{"compound": "Li3FeCr2O6", "space_group": "C2/m", "method": "r2SCAN+U", "volume [Å³ per atom]": 8.9}
{"compound": "GaSiO3", "space_group": "C2/c", "system": "no spin", "method": "r2SCAN", "volume [Å³ per atom]": 11.2}
{"compound": "CsPOS2", "space_group": "Pnna", "method": "r2SCAN+rVV10", "volume [Å³ per atom]": 26.1}
{"compound": "KCu4Sb2", "space_group": "R-3m, rhombohedral", "method": "r2SCAN", "volume [Å³ per atom]": 20.6}
{"compound": "Ba2(NO3)(OH)3", "space_group": "P-62m, hexagonal", "measured": "volume = 13.09 Å³/atom (150 K, diffraction)", "method": "rev-vdW-DF2", "volume [Å³ per atom]": 13.2}
{"compound": "AgCd2AlSe4", "space_group": "I-42m", "method": "r2SCAN", "volume [Å³ per atom]": 26.7}
{"compound": "MgBe2Te3", "space_group": "Cc", "method": "r2SCAN", "volume [Å³ per atom]": 26.0}
{"compound": "YAl3N4", "space_group": "P-43m, cubic", "method": "r2SCAN", "volume [Å³ per atom]": 12.2}
{"compound": "Gd2SCl4", "space_group": "C2/c, monoclinic", "method": "r2SCAN+rVV10", "volume [Å³ per atom]": 23.4}
{"compound": "calcium polonide", "space_group": "Fm-3m, cubic", "method": "r2SCAN", "volume [Å³ per atom]": 35.0}
{"compound": "Li5Fe5Cr2O12", "space_group": "C2, monoclinic", "method": "r2SCAN", "volume [Å³ per atom]": 8.9}
{"compound": "HfVO4", "space_group": "P2/c, monoclinic", "method": "r2SCAN+U", "volume [Å³ per atom]": 10.3}
{"compound": "olivine lithium cobalt arsenate", "method": "r2SCAN+U", "volume [Å³ per atom]": 10.9}
{"compound": "Mn2Ir", "space_group": "Cmcm", "method": "r2SCAN", "volume [Å³ per atom]": 13.8}
{"compound": "KBiTe2", "space_group": "R-3m, rhombohedral", "method": "r2SCAN+rVV10", "volume [Å³ per atom]": 36.4}
{"compound": "KCu2Sb2", "space_group": "C2/m, monoclinic", "method": "r2SCAN", "volume [Å³ per atom]": 22.9}
{"compound": "Cs2CoPd2Se4", "space_group": "Fmmm, orthorhombic", "method": "HSE06", "volume [Å³ per atom]": 29.9}
{"compound": "Li3P11", "space_group": "R3, rhombohedral", "method": "r2SCAN+rVV10", "volume [Å³ per atom]": 23.5}
{"compound": "Pb2MnReO6", "space_group": "I4mm, tetragonal", "method": "r2SCAN+U", "volume [Å³ per atom]": 13.9}
{"compound": "MgZr2O5", "space_group": "Cmcm, orthorhombic", "method": "r2SCAN", "volume [Å³ per atom]": 13.5}
{"compound": "ZrTi2O6", "space_group": "P1, triclinic", "method": "r2SCAN+U", "volume [Å³ per atom]": 10.9}
{"compound": "CaTi2SnO6", "space_group": "Amm2, orthorhombic", "method": "HSE06", "volume [Å³ per atom]": 12.9}
{"compound": "Sc4MgGa3", "space_group": "R-3m", "method": "r2SCAN", "volume [Å³ per atom]": 19.4}
{"compound": "SrCaGe", "space_group": "F-43m, cubic", "measured": "SrCaGe (Pnma): volume = 30.77 Å³/atom (diffraction)", "method": "r2SCAN", "volume [Å³ per atom]": 34.0}
{"compound": "Hf5TaC6", "space_group": "C2/m, monoclinic", "method": "r2SCAN", "volume [Å³ per atom]": 12.2}
{"compound": "CaFeSi2O6 hedenbergite", "measured": "volume = 11.25 Å³/atom (diffraction)", "method": "HSE06", "volume [Å³ per atom]": 11.4}
{"compound": "YZr4N4", "space_group": "C2/m, monoclinic", "method": "r2SCAN", "volume [Å³ per atom]": 14.0}
{"compound": "Cs3Mg2H7", "space_group": "I4/mmm, tetragonal", "method": "r2SCAN", "volume [Å³ per atom]": 17.7}
{"compound": "MnNiAl2", "space_group": "I4/mmm, tetragonal", "method": "r2SCAN", "volume [Å³ per atom]": 12.7}
{"compound": "sulfurous anhydride", "space_group": "Aea2, orthorhombic", "measured": "volume = 18.45 Å³/atom (143 K, diffraction)", "method": "r2SCAN+D4", "volume [Å³ per atom]": 17.4}
{"compound": "Zr4Fe4Ge7", "space_group": "I4/mmm, tetragonal", "method": "r2SCAN", "volume [Å³ per atom]": 15.7}
{"compound": "stannite CZSiS", "measured": "Cu2ZnSiS4 (Pmn21): volume = 18.26 Å³/atom (296 K, diffraction)", "method": "r2SCAN", "volume [Å³ per atom]": 17.9}